{"formula": "tin hydride SnH", "sg": "R-3m", "xc": "r2SCAN+D3(BJ)", "remark": "doubtful: the gap is so narrow that the bands may be crossed or inverted", "theoretical E_gap [eV]": 0.11}
{"formula": "LiBa2NS", "sg": "P4/mmm", "xc": "rMGGAC", "remark": "doubtful: so small a gap may close between the k-points", "median optical excitation energy [eV]": 5.278}
{"formula": "Pt2Co3", "sg": "R-3m", "case": "on the lattice of Pt2Cu3", "xc": "HISS", "D(E) averaged from about 0.2 eV below to about 0.2 eV above E_F [states/eV per atom]": 0.282, "spin polarization near the Fermi level [%]": -18.01, "highest spin magnetic moment among all atomic sites [Bohr magnetons]": 2.393}
{"formula": "sodium silver fluoride NaAgF6", "sg": "R-3", "case": "-1% [1-100] uniaxial strain", "xc": "GGA-PBEsol", "static dielectric constant ε_0": 4.6}
{"formula": "BaSrAuBi", "sg": "F-43m", "xc": "GGA-PBEsol", "remark": "without LO-TO splitting", "highest phonon wavenumber at q = 0 (without LO–TO splitting) [cm⁻¹]": 102}
{"formula": "SnPtSe4", "sg": "Imma", "xc": "evGW0@r2SCAN", "theoretical E_gap [eV]": 1.09}
{"formula": "Hf-Ta-Al compound HfTaAl2", "sg": "P4/mmm", "xc": "r²SCAN", "mean atomic volume [A^3/atom]": 17.5}
{"formula": "Zn4Se2STe", "sg": "Pm", "xc": "GGA-PBEsol", "remark": "doubtful", "static dielectric constant ε_0": 10.4}
{"formula": "Ca-Pd-Ga compound CaPd2Ga3", "sg": "P6/mmm", "xc": "GGA-PBEsol", "D(E) averaged from about 0.2 eV below to about 0.2 eV above E_F [states/eV per atom]": 0.482, "G_VRH [GPa]": 47.10, "E_VRH [GPa]": 122.7, "elastic tensor component C11 [GPa]": 149.7, "elastic tensor component C12 [GPa]": 63.36, "elastic tensor component C13 [GPa]": 76.14}
{"formula": "cesium calcium arsenide CsCa4As3", "sg": "P4/mmm", "xc": "r²SCAN", "theoretical lowest direct band-gap energy E_dir [eV]": 1.095}
{"formula": "Zr-Cu-Sn compound ZrCu2Sn", "sg": "Fm-3m", "xc": "mBEEF", "ΔH_f [eV/atom]": -0.25}
{"formula": "V2MoSi", "sg": "P42/mmc", "xc": "LDA+SOC", "D(E) averaged from about 0.2 eV below to about 0.2 eV above E_F [states/eV per atom]": 0.721}
{"formula": "SbB4P3As2", "sg": "R3m", "case": "under 6 GPa", "xc": "r²SCAN", "remark": "without LO-TO splitting", "highest phonon wavenumber at q = 0 (without LO–TO splitting) [cm⁻¹]": 807}
{"formula": "calcium platinum phosphide CaPt2P4", "sg": "I4/mmm", "xc": "vdW-DF3-opt1", "mean atomic volume [A^3/atom]": 18.8}
{"formula": "ordered Ga0.75Al0.25N", "sg": "P3m1", "case": "under biaxial strain of +1.2% in the (0001) plane", "xc": "PET-MAD-S 1.6 (machine-learned potential)", "mean atomic volume [A^3/atom]": 11.3}
{"formula": "cesium silver gallium fluoride Cs2AgGaF6", "sg": "Fm-3m", "xc": "r²SCAN", "highest Gamma-point phonon wavenumber of the calculated cell [cm⁻¹]": 514.3}
{"formula": "Mn-Co-Zn compound Mn2CoZn", "sg": "P4mm", "case": "under 10 GPa", "xc": "PBEsol+SOC", "magnetic moment per atom [μB per atom]": 1.43}
{"formula": "gallium niobium oxide GaNbO4", "sg": "F-43m", "case": "-0.75% [110] uniaxial strain", "xc": "PET-OMat-S (machine-learned potential)", "mean atomic volume [A^3/atom]": 25.9, "experiment": "unstrained GaNbO4 (C2): volume = 12.59 Å³/atom (diffraction)"}
{"formula": "MoRh3Al2", "sg": "P4/mmm", "xc": "HSE12s", "D(E) averaged from about 0.2 eV below to about 0.2 eV above E_F [states/eV per atom]": 0.204}
{"formula": "Rh-Ru compound Rh5Ru", "sg": "P4/mmm", "xc": "rSCAN", "ΔH_f [eV/atom]": 0.01}
{"formula": "Mg2Cd2Te3S", "sg": "Cm", "xc": "r2SCAN+D3(BJ)", "average high-frequency dielectric constant": 5.835, "orientationally averaged refractive index in the long-wavelength limit": 2.416}
{"formula": "LaCuOS", "sg": "P4/nmm", "xc": "HSE", "mean atomic volume [A^3/atom]": 17.0, "experiment": "volume = 17.00 Å³/atom (diffraction)"}
{"formula": "indium gallium aluminum nitride InGaAlN3", "sg": "P3m1", "xc": "GGA-PBEsol", "remark": "without LO-TO splitting", "highest phonon wavenumber at q = 0 (without LO–TO splitting) [cm⁻¹]": 755}
{"formula": "Cu2AgC3N3S3", "sg": "Cm", "xc": "HSE", "mean atomic volume [A^3/atom]": 19.6}
{"formula": "scandium indium gallium nitride Sc2InGaN4", "sg": "Cmmm", "xc": "r²SCAN", "mean atomic volume [A^3/atom]": 11.3}
{"formula": "Sm6IrO12", "sg": "R-3", "xc": "SevenNet-0 (machine-learned potential)", "frequency of the lowest Γ-point optical mode (negative values denote imaginary frequencies) [cm⁻¹]": 81.96}
{"formula": "Pt2NiCuAl2", "sg": "R3m", "case": "+2.25% shear strain between [1-100] and [11-20]", "xc": "AM05", "D(E) averaged from about 0.2 eV below to about 0.2 eV above E_F [states/eV per atom]": 0.538, "elastic strain energy [meV/atom]": 0.284, "shear stress [GPa]": 0.206}
{"formula": "B1 HfN", "case": "-2.4% [111] uniaxial strain", "xc": "OFR2", "D(E) averaged from about 0.2 eV below to about 0.2 eV above E_F [states/eV per atom]": 0.290, "average v_F [10⁵ m/s]": 11.05, "elastic strain energy [meV/atom]": 7.464, "uniaxial stress (tension positive) [GPa]": -8.473}
{"formula": "Sc-Zr-Rh-Cu compound ScZrRhCu", "sg": "F-43m", "xc": "LDA", "D(E) averaged from about 0.2 eV below to about 0.2 eV above E_F [states/eV per atom]": 0.739, "average v_F [10⁵ m/s]": 3.951}
{"formula": "LaIr2", "sg": "Fd-3m", "case": "on the lattice of NdIr2", "xc": "HSE", "D(E) averaged from about 0.2 eV below to about 0.2 eV above E_F [states/eV per atom]": 0.278}
{"formula": "Ba2Mn2FeCoP4", "sg": "C222", "xc": "WC", "D(E) averaged from about 0.2 eV below to about 0.2 eV above E_F [states/eV per atom]": 0.700}
{"formula": "barium thallium tantalum oxide Ba2TlTaO6", "sg": "Fm-3m", "xc": "r2SCAN+D3(BJ)-ATM", "frequency of the lowest Γ-point optical mode (negative values denote imaginary frequencies) [cm⁻¹]": -87.82, "average high-frequency dielectric constant": 4.823, "orientationally averaged refractive index in the long-wavelength limit": 2.196, "birefringence (n_e − n_o)": 0.000}